Calculated properties

Hf4O (space group R-3, #148), N_{i}^{0} defect, oxygen-rich, 30 atoms/cell by HSE06 (remark: doubtful: it includes the strain energy of another functional's geometry) => E_form -3.96 eV
Nb13Au3 (space group Pmmm), neutral Nb vacancy (site 4 of 6), 32-atom cell, Nb-rich by optPBE-vdW (remark: doubtful: it includes the strain energy of another functional's geometry) => E_form 2.54 eV
CuInMgPt (space group F-43m, #216) by SevenNet-0 (machine-learned potential) => lowest zone-centre optic mode frequency (negative when imaginary) 66.49 cm^-1
La2LuO4Te2Y (space group Amm2, #38) by LDA => mixing enthalpy with respect to I4mm LaYO2Te and I4mm LaLuO2Te -0.020 meV per atom
Al2CoCu4 (space group R-3m, #166), Fe_{Cu} defect (next to 12 Cu), 6.25% Fe doping by r2SCAN => lattice constant a 2.647 Å, unit cell dimension c 42.53 Å, mean dopant–neighbour distance over the 12 closest atoms 2.591 Å, ΔV/V (per-atom volumes) 0.491 %
PbPdTi (space group F-43m, #216), Al_{Pb} defect, 1 of 8 replaced by PET-OMat-S (machine-learned potential) => substitution energy -0.67 eV
PdPtSb2 (space group P-3m1, #164) by r2SCAN+SOC => average DOS within approximately ±0.2 eV of the Fermi level 0.474 states/eV per atom, average Fermi velocity 6.848 10⁵ m/s
AgNiS4 (space group P2/c, #13), S_{Ni}^{0} defect, 24-atom supercell by PBEsol+DMFT => largest long-lived d-shell local moment in the paramagnetic state 0.324 μB, largest instantaneous d-electron local moment 1.053 μB
AsIn8N4P2Sb (space group P1, #1) by PET-MAD-S 1.6 (machine-learned potential) => bulk modulus B_0 79 GPa
SeSi2TeZr2 (space group P4mm, #99), As_{Si} defect, 1 of 8 replaced by r2SCAN => average DOS within approximately ±0.4 eV of the Fermi level 0.233 states/eV per atom
AlGaP2 (space group R-3m, #166) by r2SCAN+rVV10 => atomic volume 20.6 Å³/atom
NiSSe, N_{S} defect in a sheet, 12.5% N doping by r2SCAN => vertical distance between the top and bottom atoms 7.026 Å, mean dopant–neighbour distance over the 4 closest atoms 2.068 Å, relative change in area per atom 0.101 %
Al4C6Hf2Zr (space group R-3m, #166), Zr_{Hf}^{0} defect, pure-element reservoirs, 52-atom supercell by SG4 (remark: doubtful: it includes the strain energy of another functional's geometry) => E_form 0.15 eV
PdZnF6 (space group R-3), (11-20) surface, 7.5 Å film by PBEsol => ionization energy 8.49 eV
CTi2 (space group Fd-3m, #227), C_{i}^{0} defect, titanium-rich, 24 atoms/cell by PBEsol => E_form 0.21 eV
Ag2CdS4Si (space group Pmn21, #31), Pb_{Ag} defect, 1 of 8 replaced by r2SCAN+rVV10 => substitution energy 1.19 eV
IrNiSe4 (space group C2/m, #12), freestanding sheet, 1 ML by rVV10 => work function 5.35 eV
delafossite AgGaO2 (space group R-3m, #166), In_{Ag} defect, 1 of 13 replaced by HSE06 => lattice constant a 2.998 Å, unit cell dimension c 18.71 Å, mean dopant–neighbour distance over the 2 closest atoms 2.269 Å, ΔV/V (per-atom volumes) 0.816 %
CdGaY (space group Cmcm, #63) by r2SCAN => lattice constant a 4.602 Å, unit cell dimension b 7.986 Å, unit cell dimension c 7.298 Å, calculated density 6.711 g/cm^3, average distance from each atom to its closest neighbor 2.847 Å, Ga–neighbour distance averaged over the 3 closest atoms 2.660 Å
YScN2 (space group P-3m1), C substituting for N (next to 6 Y), 1 in 24 by LDA (remark: doubtful: the run may have ended in a false, metastable or unconverged electronic or spin state) => net μ_spin per cell 0.001 μB, maximum local spin moment 0.000 μB
BaCa2Zn11 (space group Immm, #71) by SG4 => heat of formation -0.19 eV/atom
Bi2Ca15Sr3Te16 (space group P1, #1), dopants far apart by PBEsol (remark: doubtful) => net μ_spin per cell 0.195 μB, maximum local spin moment 0.229 μB, energy of the pair relative to the two isolated defects -0.006 eV
WCr4 (space group I4/m) by r2SCAN => average DOS within approximately ±0.2 eV of the Fermi level 0.605 states/eV per atom
AgInTi (space group P63/mmc, #194) by PET-OMAD-S (machine-learned potential) (remark: without LO-TO splitting) => ω_max(Γ) 195 cm^-1
Ag3In3Zn (space group P63/mmc, #194) by PBEsol (remark: without LO-TO splitting) => ω_max(Γ) 185 cm^-1
FeCo2Ge2 (space group Pmma), Au substituting for Co (11-fold site), 1 in 12 by MACE-MPA-0 (machine-learned potential) => substitution energy 1.61 eV
Ni2PdSe2 (space group C2/m, #12), Mg_{Ni} defect, 1 of 16 replaced by r2SCAN => lattice constant a 12.00 Å, unit cell dimension b 10.51 Å, unit cell dimension c 5.725 Å, mean dopant–neighbour distance over the 9 closest atoms 2.707 Å, ΔV/V (per-atom volumes) 1.528 %
Ag6O8SSi (space group I41/amd, #141) by PBEsol => atomic volume 13.2 Å³/atom; vs observed: volume = 13.75 Å³/atom (diffraction)
Ge3Nb4Ti (space group I4/mcm, #140), (101)-oriented surface, 9.0 Å slab by PBEsol => work function 4.15 eV
AgBa2Cu (space group R3m, #160), (11-20)-oriented surface, 6.9 Å slab by r2SCAN+SOC => work function 2.61 eV
ZrSc17As6P9S3 (space group P1) by r2SCAN+SOC => average DOS within approximately ±0.4 eV of the Fermi level 0.231 states/eV per atom
S4Te2W3 (space group Cm, #8) by SevenNet-0+D3(BJ) (machine-learned potential) => lowest zone-centre optic mode frequency (negative when imaginary) 51.82 cm^-1